Calculated properties

NiTiGe (Pnma); DFT-r2SCAN; V/N 13.7 Å3/atom
Rh₂NiLa₂ (Cmce); DFT-r2SCAN; ΔH_f -0.61 eV per atom
In₂PbS₄ (C2/m); DFT-HSE06; HSE06 hole complexity factor 2.1; HSE06 hole effective mass along the lightest direction 0.20 m_e; m_h* in the heaviest direction (HSE06) 3.37 m_e; minimum same-k energy spacing between the topmost valence band and the next near the valence band maximum in HSE06 0.81 eV; assured hole complexity factor calculated with the HSE06 hybrid functional 2.0; assured m*_DOS,h (HSE06) 0.63 m_e
Y₃Cu₄W₈O₃₂As (C2); HSEsol; V/N 12.0 Å3/atom
WZr₈Hf₇O₃₂ (I4̄2m); DFT-r2SCAN; ΔH_f -3.60 eV per atom
Ti₅S₂ (C2/c); DFT-r2SCAN; magnetization M 0.00 Bohr magnetons per atom
Sn₄Ti₃ZrY₈O₂₈ (P2/m); r²SCANh; calculated band gap 4.35 eV
rhombohedral Sn₂K₂O₃; rev-vdW-DF2; V/N 21.4 Å3/atom; vs observed: volume 21.28 Å³/atom (diffraction)
AlTa₂TiC₂ (P6₃/mmc); DFT-r2SCAN; V/N 12.9 Å3/atom
ZnHgSe₂ (R3m); DFT-r2SCAN; bulk modulus K 56 GPa
Sr₆P₃N (P2₁/c), (111̄) slab; DFT-r2SCAN (remark: may be polar); surface formation energy 0.72 J/m²
TlNa₃Br₆ (P2₁/c); DFT-HSE06; calculated minimum vertical gap between the valence and conduction bands 2.69 eV